crystal; space group; system; theory; remark; result; experiment
LiMgPt2; I4/mmm; -; r2SCAN meta-GGA; -; bulk modulus K 126 GPa; -
NaBiS2; C2/c; -; HSE06+D3; -; volume per atom 22.4 Å3/atom; -
CsYZnF6; Imma; -; r2SCAN meta-GGA; -; "calculated density 3.98 g/cm3; energy relative to competing phases 53 meV atom⁻¹; energy of cohesion 4.77 eV/atom"; -
NaLiAgSb; F-43m; -; HSE06 hybrid DFT; -; "computed Eg^dir 0.55 eV; calculated density 5.34 g/cm3; energy relative to competing phases 25 meV atom⁻¹"; -
CuInF6; P-31c; -; r2SCAN meta-GGA; -; "theoretical specific capacity for lithium insertion 90 mAh/g; average Li intercalation voltage 5.35 V"; -
marcasite-type FeSe2; Pnnm; -; DFT (PBE); -; volume per atom 16.6 Å3/atom; volume = 16.58 Å³/atom (diffraction)
Si2O3Br2; Cmcm; -; r2SCAN+rVV10; -; volume per atom 24.1 Å3/atom; -
RbBeSb; C2/m; -; r2SCAN+rVV10; -; E_f -0.35 eV/atom; -
FeO; I-4m2; double counting: following, kelvin: 600; PBEsol+DMFT at 600 K, paramagnetic; -; "paramagnetic bandgap Eg calculated with DMFT 1.2 eV; largest long-lived local moment along one axis in paramagnetic DMFT 3.8 μB; largest instantaneous local magnetic moment along one axis from DMFT 3.85 μB"; -
USiTe3; R-3; -; DFT (PBE); -; magnetic moment per atom 0.00 μB per atom; -
NH6B; Pmn21; -; DFT (PBE); -; volume per atom 9.1 Å3/atom; volume = 8.22 Å³/atom (200 K, diffraction)
Eu2Co6Be9Si2; R-3m; -; DFT (PBE); -; "calculated density 6.07 g/cm3; energy relative to competing phases 304 meV atom⁻¹; energy of cohesion 4.10 eV/atom; D(EF) 0.90 per eV per atom"; -
K5CuAs2; P63/mmc; -; r2SCAN+rVV10; -; volume per atom 32.6 Å3/atom; volume = 29.38 Å³/atom (diffraction)
LiFe4VO8; C2/m; -; r2SCAN+U; -; "calculated density 4.69 g/cm3; energy relative to competing phases 8 meV atom⁻¹"; -
La2ThSnTe3; Cc; -; r2SCAN+rVV10; -; E_f -1.49 eV/atom; -
InGaSiS4; I222; -; r2SCAN meta-GGA; -; "calculated density 3.13 g/cm3; energy of cohesion 3.82 eV/atom"; -
NaFe2F6; P312; -; r2SCAN+U; the magnetic order is undecided; magnetic moment per atom 1.00 μB per atom; -
Ba2Ca2As2O; I4/mmm; -; r2SCAN meta-GGA; -; magnetic moment per atom 0.00 μB per atom; -
CsGeCl3; Cmc21; -; HSEsol; -; magnetic moment per atom 0.00 μB per atom; -
KV2O4; Immm; -; r2SCAN+U; -; "calculated density 3.99 g/cm3; energy relative to competing phases 69 meV atom⁻¹; D(EF) 0.29 per eV per atom"; -
NaAlF4; Cmcm; -; PBE0; -; "computed Eg^dir 9.89 eV; calculated density 2.90 g/cm3; energy relative to competing phases -4 meV atom⁻¹"; -
HgNO2; P21/c; -; r2SCAN+rVV10; -; computed Eg^dir 2.28 eV; -
Co3Ni7Si2; P-3m1; -; r2SCAN meta-GGA; -; magnetic moment per atom 0.00 μB per atom; -
Sc2Co3Si5; Ibam; -; r2SCAN meta-GGA; -; "calculated density 4.98 g/cm3; energy relative to competing phases 14 meV atom⁻¹; D(EF) 0.49 per eV per atom"; -